Calculated properties

tetragonal B2PN (P-4m2), under biaxial strain of -1.6% in the (001) plane by GFN1-xTB (tight binding) (remark: doubtful) → electron effective mass m* 0.62 mₑ
orthorhombic Ti2NF2I (Pmmm) by SevenNet-0 (machine-learned potential) → modulus of rigidity (Hill average) 49.23 GPa, aggregate Young's modulus Y (VRH) 127.2 GPa, Voigt-Reuss-Hill Poisson ratio ν_VRH 0.291, isotropic aggregate VP 5.891 km/s, polycrystalline transverse sound velocity 3.196 km/s, ΘD (elastic) 423.4 K
monoclinic Si2GeO6 (C2) by rigid-ion Morse (force field) → volume 14 Å³/atom
orthorhombic arsenic(III) oxide (Pccn) by DFT-PBEsol → E_f -1.2 eV atom⁻¹; vs observed: As2O3 (phase not stated): formation enthalpy = -1.336 eV/atom (298 K)
WMoTe4 (tungsten molybdenum telluride), atomically thin sheet, -0.75% in-plane uniaxial strain perpendicular to the shortest lattice vector by PET-OMat-S (machine-learned potential) → total energy per atom referenced to zero strain 0.551 meV/atom, uniaxial stress (tension positive) -0.610 N/m
antimony sulfide, atomically thin sheet by DFT (LDA) → average in-plane Young's modulus Y2D 75.94 N/m
tetragonal HZO (I41/a) by LAK (remark: doubtful: it includes the strain energy of another functional's geometry) → E_f -3.8 eV atom⁻¹
monoclinic tetrabromosilane (P21/c) by DFT-r2SCAN → electron effective mass m* 0.69 mₑ
tetragonal BiOI (P4/nmm) by CHGNet 0.3.0+D3(BJ) (machine-learned potential) → K0 37 GPa
tetragonal intermetallic MoNi (P4/mmm) by DFT-PBE → DOS near EF (about ±0.2 eV) 1.045 states/eV per atom, spin polarization P close to the Fermi level -12.75 %, largest on-site spin moment 0.193 μ_B
orthorhombic SnSiO4 (C2221) by MACE-MPA-0 (machine-learned potential) (remark: without LO-TO splitting) → highest-frequency Γ mode without LO–TO splitting 990 1/cm
rhombohedral SrCd3O4 (strontium cadmium oxide) (R-3m) by SevenNet-l3i5+D3(BJ) (machine-learned potential) → E_f -1.5 eV atom⁻¹
tetragonal LiFeP (lithium iron phosphide) (P4/nmm), -3% [001] uniaxial strain by DFT-PBEsol → minimum optical phonon frequency ω_min at the Γ point (imaginary modes negative) 251.5 1/cm
Hg4SSe3 (Cm) by DFT-PBE → computed band gap Eg 0.0 eV
WMo3S8 (Imm2), -1.5% biaxial strain in the (010) plane by PBE+D3(BJ) → maximum first-shell bond length around tungsten 2.396 Å, strain component in the direction normal to (010) 0.523 %
monoclinic YInGa4N6 (yttrium indium gallium nitride) (Cm) by DFT-PBE → electron effective mass m* 0.16 mₑ
cubic copper(I) oxide (Pn-3m), under biaxial strain of -1.2% in the (110) plane by MACE-MPA-0 (machine-learned potential) → total energy per atom referenced to zero strain 0.527 meV/atom, average in-plane stress (σxx + σyy)/2 (tensile > 0) -0.519 GPa
HfSTe, atomically thin sheet, -0.5% in-plane biaxial strain by DFT (LDA) → DOS near EF (about ±0.2 eV) 0.286 states/eV per atom, total energy per atom referenced to zero strain 0.539 meV/atom, average in-plane stress (tensile positive) -0.285 N/m
orthorhombic CsRbCrF6 (cesium rubidium chromium fluoride) (Cmcm) by DFT-r2SCAN → magnetic moment per atom 0.2 Bohr magnetons per atom
orthorhombic intermetallic CoCu3 (Pmmm) by DFT-PBE → volume 12 Å³/atom
orthorhombic ZrTaSi4 (zirconium tantalum silicide) (F222) by DFT-PBE → volume 16 Å³/atom
orthorhombic intermetallic CuTaRuCo5 (Pmm2) by MACE-MPA-0 (machine-learned potential) (remark: without LO-TO splitting) → highest-frequency Γ mode without LO–TO splitting 229 1/cm
Zr2GeO6 (I4/mmm) by DFT-r2SCAN → density 6.212 g/cm^3, mean NN distance 2.152 Å, cell length a 3.534 Å, lattice constant c 15.03 Å, mean Ge-site bond distance (CN = 8) 2.128 Å
orthorhombic SnZn6O7 (tin zinc oxide) (Imm2) by DFT-PBE → E_f -1.3 eV atom⁻¹
wurtzite aluminum arsenide by DFT (LDA) → ΘD (elastic) 381.4 K; vs observed: AlAs (sphalerite, F-43m): Debye temperature = 417 K
ZnGeO3 (Cm) by DFT-r2SCAN (remark: doubtful: it includes the strain energy of another functional's geometry) → E_f -1.6 eV atom⁻¹
BaSn3O4, sheet, on the lattice of PbSn3O4 by SCAN (remark: doubtful) → ionization potential 3.1 eV
cubic LiLu4AlSe8 (lithium lutetium aluminum selenide) (F-43m), under biaxial strain of -1.2% in the (110) plane by DFT-PBEsol → electron effective mass m* 0.27 mₑ
hexagonal Ca3Mg3FeP4 (calcium magnesium iron phosphide) (P63mc) by DFT-PBE → magnetic moment per atom 0.2 Bohr magnetons per atom
cubic cadmium sulphide (F-43m) by PBE+D3(BJ) → Voigt-Reuss-Hill Poisson ratio ν_VRH 0.378, isotropic aggregate VP 4.111 km/s, polycrystalline transverse sound velocity 1.821 km/s, ΘD (elastic) 208.9 K; vs observed: CdS (P63mc): Poisson's ratio = 0.364 (isotropic average of measured elastic constants); CdS (hexagonal, class 6mm, P63mc): transverse speed of sound = 1800 m/s (piezoelectrically stiffened shear mode v4D); CdS (hexagonal, point group 6mm, P63mc): longitudinal speed of sound = 4500 m/s (single crystal, extensional mode); CdS (wurtzite, P63mc): Debye temperature = 219.32 K (from elastic constants)
monoclinic Sn3Si4C5Ge2 (Cm) by DFT-r2SCAN → DOS near EF (about ±0.4 eV) 0.161 states/eV per atom
hexagonal intermetallic HfRe2 (P63/mmc), under biaxial strain of +1.5% in the (0001) plane by WC → DOS near EF (about ±0.4 eV) 0.876 states/eV per atom, total energy per atom referenced to zero strain 10.72 meV/atom, average in-plane stress (σxx + σyy)/2 (tensile > 0) 6.270 GPa